Calculated properties

- YSc2In3N6 in Pmm2, neutral In vacancy (site 3 of 3), 24-atom cell: DD-RSH-CAM theoretical largest energy gap near the Fermi level 1.182 eV, theoretical HOMO-LUMO gap 0.000 eV, M_tot per cell 3 μ_B, maximum spin magnetic moment on a single atom 0.517 μ_B
- CsMgBr3 in P63/mmc, neutral Cs vacancy, 30-atom cell: r²SCAN theoretical largest energy gap near the Fermi level 5.048 eV, theoretical HOMO-LUMO gap 0.000 eV
- orthorhombic copper germanate in #51, point defect P(Ge), substituted fraction x = 1/6: HSE12s (remark: not the ground state; doubtful: the moment doesn't fit the electron count, so bands are partly filled on this k-mesh) theoretical largest energy gap near the Fermi level 3.799 eV, theoretical HOMO-LUMO gap 0.000 eV, M_tot per cell 5.25 μ_B, maximum spin magnetic moment on a single atom 0.828 μ_B; vs expt.: undoped CuGeO3 (Pmma): optical gap = 3.5 eV (roughly, at an unstated temperature, from the absorption edge)
- Ga₅In₂As₆Sb in #160, neutral point defect Ga(In) (next to 4 As), supercell size: 42 atoms: HSE06 theoretical largest energy gap near the Fermi level 0.237 eV, theoretical HOMO-LUMO gap 0.237 eV
- Al₂InAs₃ in #36, neutral point defect V(Al), supercell size: 36 atoms: r2SCAN+D3(BJ)-ATM (remark: doubtful: the moment doesn't fit the electron count, so bands are partly filled on this k-mesh) theoretical largest energy gap near the Fermi level 1.310 eV, theoretical HOMO-LUMO gap 0.000 eV
- wolframite-type NiMoO4 in P2/c, Au substituting for Ni, 1 in 4: HISS (remark: not the ground state; doubtful) theoretical largest energy gap near the Fermi level 1.522 eV; vs expt.: undoped NiMoO4 (P2/c): band gap = 1.7 eV (polycrystal, 295 K, optical reflectance edge)
- BaWN3 in P1, C substituting for N (site 6 of 6), 16.7% C: HISS theoretical largest energy gap near the Fermi level 0.984 eV, theoretical HOMO-LUMO gap 0.984 eV, M_tot per cell 1 μ_B, maximum spin magnetic moment on a single atom 0.143 μ_B
- ZnCu₂SiSTe₃ in #8, point defect Hg(Zn), substituted fraction x = 1/4: N12 theoretical largest energy gap near the Fermi level 0.385 eV, theoretical HOMO-LUMO gap 0.385 eV
- Rb₂AsP₂ in #69, point defect Sn(As), substituted fraction x = 1/6: HSE06 (remark: doubtful: the run may have ended in a false, metastable or unconverged electronic or spin state) theoretical largest energy gap near the Fermi level 1.035 eV, theoretical HOMO-LUMO gap 0.000 eV, M_tot per cell 0.250 μ_B, maximum spin magnetic moment on a single atom 0.027 μ_B
- RhTe₆Br₃ in #167, point defect Se(Te), Se doping level: 8.33%: r2SCAN+rVV10 theoretical largest energy gap near the Fermi level 1.278 eV, theoretical HOMO-LUMO gap 1.278 eV
- Cd5HgSSe5 in R3, Li substituting for Cd (site 2 of 3), 1 in 10: HSE06 (remark: doubtful: the run may have ended in a false, metastable or unconverged electronic or spin state) theoretical largest energy gap near the Fermi level 1.421 eV
- GaInSSe in #12: DD-PBE0 theoretical largest energy gap near the Fermi level 1.724 eV, theoretical HOMO-LUMO gap 1.724 eV
- ordered WSe₀.₅Te₁.₅ in #187, neutral point defect V(Se), supercell size: 48 atoms: HSE06 theoretical largest energy gap near the Fermi level 0.270 eV, theoretical HOMO-LUMO gap 0.270 eV
- Ga₂MgSe₂Te₂ in #1: HSE06 theoretical largest energy gap near the Fermi level 2.421 eV, theoretical HOMO-LUMO gap 2.421 eV
- Ba₂CdAsBi in #36, point defect Ge(As), substituted fraction x = 1/6: HSE12 theoretical largest energy gap near the Fermi level 0.334 eV, theoretical HOMO-LUMO gap 0.334 eV, M_tot per cell 1 μ_B, maximum spin magnetic moment on a single atom 0.234 μ_B
- ZnCd₄SeTe₄ in #8, point defect Al(Cd) (site 3 of 4), Al doping level: 25%: PBEsol theoretical largest energy gap near the Fermi level 0.659 eV, theoretical HOMO-LUMO gap 0.000 eV
- sodium orthothioborate (Na₃BS₃) in #15, point defect As(S) (site 2 of 2), substituted fraction x = 1/12: PBEsol (remark: doubtful) theoretical largest energy gap near the Fermi level 1.104 eV
- Lu2Si2O7 in C2/m, V substituting for Si, 1 in 6: DD-RSH-CAM theoretical largest energy gap near the Fermi level 6.872 eV, theoretical HOMO-LUMO gap 6.872 eV, M_tot per cell 1 μ_B, maximum spin magnetic moment on a single atom 0.823 μ_B; vs expt.: undoped Lu2Si2O7 (C2/m): optical gap = 7.15 eV (10 K, exciton peak in synchrotron VUV luminescence excitation)
- triple perovskite barium cobalt tantalate, point defect Sn(Ta), substituted fraction x = 1/4: HSEsol (remark: doubtful) theoretical largest energy gap near the Fermi level 0.847 eV
- ordered InTe₀.₅Se₀.₅ in #156, neutral point defect V(Se) (site 1 of 2), supercell size: 32 atoms: PBEsol0 theoretical largest energy gap near the Fermi level 1.200 eV, theoretical HOMO-LUMO gap 1.200 eV
- TiHfGe₂O₈ in #8, neutral point defect V(Ge) (site 1 of 2), supercell size: 36 atoms: DD-PBE0 theoretical largest energy gap near the Fermi level 2.842 eV, theoretical HOMO-LUMO gap 2.842 eV, M_tot per cell 4 μ_B, maximum spin magnetic moment on a single atom 1.490 μ_B
- Ga₇PAs₅Sb in #8: TASK theoretical largest energy gap near the Fermi level 1.319 eV, theoretical HOMO-LUMO gap 1.319 eV
- TiCrAgS₄ in #24: HISS theoretical largest energy gap near the Fermi level 0.941 eV, theoretical HOMO-LUMO gap 0.941 eV, maximum spin magnetic moment on a single atom 2.951 μ_B
- Ba₇F₁₂Cl₂ in #174, neutral point defect V(Cl) (15-fold site), supercell size: 42 atoms: HSE06 theoretical largest energy gap near the Fermi level 5.155 eV, theoretical HOMO-LUMO gap 1.176 eV, M_tot per cell 1 μ_B, maximum spin magnetic moment on a single atom 0.014 μ_B